Calculated properties

According to hybrid DFT (HSE06), Heusler MnRh2Si (remark: without LO-TO splitting) has a highest zone-center phonon of 278 cm⁻¹.
According to DFT (PBEsol), Ga2InSb3 (space group Imm2, no. 44) (remark: without LO-TO splitting) has a highest zone-center phonon of 215 cm⁻¹.
According to DFT (LDA), rock-salt InN (space group Fm-3m, no. 225) (uniaxial strain ε = +1% along [111]) (remark: without LO-TO splitting) has a highest zone-center phonon of 284 cm⁻¹. In the lab, InN (F-43m) shows a highest zone-centre phonon of 457 cm⁻¹ (film, Raman scattering).
At the DFT (PBEsol) level, VFe4Pd (space group F-43m) (on the lattice of NbFe4Pd) (remark: doubtful; without LO-TO splitting) shows a highest zone-center phonon of 370 cm⁻¹.
According to PET-OMat-S (machine-learned potential), CuKSe (space group Cmcm, no. 63) (remark: without LO-TO splitting) has a highest zone-center phonon of 306 cm⁻¹.
At the MACE-MPA-0 (machine-learned potential) level, Cd2HgSe3 (space group Cc) (-0.75% biaxial strain in the (001) plane) (remark: without LO-TO splitting) shows a highest zone-center phonon of 166 cm⁻¹.
At the hybrid DFT (HSE06) level, Mg2Hf4CN (space group P-3m1) (remark: without LO-TO splitting) shows a highest zone-center phonon of 615 cm⁻¹.
At the DFT (PBEsol) level, YHOSe (space group P21/m) (-1.5% biaxial strain in the (001) plane) (remark: without LO-TO splitting) shows a highest zone-center phonon of 3453 cm⁻¹.
At the DFT (PBEsol) level, RbTaF3 (space group Pm-3m) (-1.5% biaxial strain in the (001) plane) (remark: without LO-TO splitting) shows a highest zone-center phonon of 475 cm⁻¹.
At the DFT (PBEsol) level, AuCd2GaTe4 (space group I-42m, no. 121) (remark: without LO-TO splitting) shows a highest zone-center phonon of 192 cm⁻¹.
At the hybrid DFT (HSE06) level, ordered Cs0.4Li0.6At (space group C2/m, no. 12) ((100)-plane biaxial strain: +3.6%) (remark: without LO-TO splitting) shows a highest zone-center phonon of 272 cm⁻¹.
According to DFT (PBEsol), Ag3FO4S (space group P-43m, no. 215) (under 16 GPa pressure) (remark: without LO-TO splitting) has a highest zone-center phonon of 1098 cm⁻¹.
According to hybrid DFT (HSE06), AlMn3Si2 (space group Cmmm, no. 65) (at the lattice parameters of Mn3Ga2Al) (remark: doubtful; without LO-TO splitting) has a highest zone-center phonon of 259 cm⁻¹.
At the DFT (PBEsol) level, AcAgHP (space group P4/nmm, no. 129) (+1.2% shear, axes [100] and [001]) (remark: without LO-TO splitting) shows a highest zone-center phonon of 913 cm⁻¹.
According to EAM (force field), Ag2Al (space group Cmmm, no. 65) (remark: doubtful: it relaxed to a cell whose proportions differ from the given one's by over 8%; without LO-TO splitting) has a highest zone-center phonon of 244 cm⁻¹.
According to DFT (PBEsol), CdF6InMo (space group P312, no. 149) (remark: without LO-TO splitting) has a highest zone-center phonon of 466 cm⁻¹.
At the DFT (PBEsol) level, Mg2Hg2SSe3 (space group P3m1) (-2% biaxial strain in the (10-10) plane) (remark: without LO-TO splitting) shows a highest zone-center phonon of 346 cm⁻¹.
At the hybrid DFT (HSE06) level, HI2K (space group R-3m, no. 166) (remark: without LO-TO splitting) shows a highest zone-center phonon of 603 cm⁻¹.
According to DFT (PBEsol), B4YZr (space group Immm, no. 71) (remark: without LO-TO splitting) has a highest zone-center phonon of 731 cm⁻¹.
According to DFT (r2SCAN), HKS (space group P2_1/m, no. 11) ((001)-plane biaxial strain: +1.2%) (remark: without LO-TO splitting) has a highest zone-center phonon of 2652 cm⁻¹.
At the DFT (PBEsol) level, Co3CuTa2 (space group R-3m, no. 166) (remark: without LO-TO splitting) shows a highest zone-center phonon of 397 cm⁻¹.
At the DFT (r2SCAN) level, SrCaRh2Zn (space group Imm2) (remark: without LO-TO splitting) shows a highest zone-center phonon of 217 cm⁻¹.
According to DFT (r2SCAN), chalcopyrite AlCuSe2 (space group I-42d, no. 122) ((100)-plane biaxial strain: +2%) (remark: without LO-TO splitting) has a highest zone-center phonon of 363 cm⁻¹.
According to DFT (PBEsol), OSe3Te (space group P1, no. 1) ((010)-plane biaxial strain: -2%) (remark: without LO-TO splitting) has a highest zone-center phonon of 551 cm⁻¹.